Computed values

Crystal, Symmetry, System, Method, Remark, Result, expt.
NbMoCN, "R3m, No. 160", at 5 GPa, optB86b-vdW, -, calculated VBM–CBM gap 0.0 eV, -
HfSn2GeO8, C2/m, -, OFR2, -, volume 11 Å³ per atom, -
MoPd4, R-3m, "+1.5% biaxial strain in the (0001) plane, other dimensions held", PBEsol, -, mean density of states in a window of roughly ±0.2 eV centred on EF 1.314 states/eV per atom; strain energy Es 10.51 meV/atom; mean in-plane normal stress in the tension-positive convention 7.192 GPa, -
lead metasilicate (PbSiO3), "Pm-3m, No. 221", -, r2SCAN, -, minimum optical phonon frequency ω_min at the Γ point (imaginary modes negative) 121.7 cm-1, -
Ga2BAlN3As, Pm, -, vdW-DF-cx, doubtful: it includes the strain energy of another functional's geometry, ΔH_mix relative to Ga3AlN3As (Pm) and B3AlN3As (Pm) -98.44 meV/atom, -
Ba3Sc2Cu2O5Se2, "I4/mmm, No. 139", fixed Ba3Sc2Cu2O5S2 cell, PBEsol, -, calculated minimum direct band gap 1.500 eV, "unstrained Ba3Sc2Cu2O5Se2 (I4/mmm): band gap = 3.09 eV (powder, diffuse reflectance)"
Cu2SnCl6, "R-3, No. 148", -, PET-OMat-S+D3(BJ) (machine-learned potential), -, formation enthalpy -1.0 eV/atom, -
Ca2Cu2AsSb, P-6m2, -1.2% biaxial strain in the (10-10) plane, HSE06, -, volume 22 Å³ per atom, -
ZnCd5S4Se2, "Cm, No. 8", -, PET-OMat-S (machine-learned potential), -, arithmetic mean of the Voigt and Reuss shear moduli 18.20 GPa; Hill-averaged Young's modulus 48.86 GPa; νH 0.342; longitudinal sound velocity vl (polycrystalline) 3.973 km/s; transverse acoustic velocity vT in polycrystalline form 1.946 km/s; Debye temperature from elastic constants 218.8 K, -
Be3CdS3Se, "R3m, No. 160", fixed Be3ZnS3Se cell, r2SCAN, -, calculated minimum direct band gap 1.924 eV, -
TiNiAl2, "P4/mmm, No. 123", -, LAK, -, mean density of states in a window of roughly ±0.2 eV centred on EF 0.448 states/eV per atom; avg. Fermi velocity vF 4.188 10⁵ m/s, -
CdGeP2, P-4m2, on the lattice of ZnGeP2, r2SCAN, -, nearest-neighbor distance averaged over all atoms 2.315 Å; Cd-site bond length averaged over the 4 nearest neighbours 2.411 Å, -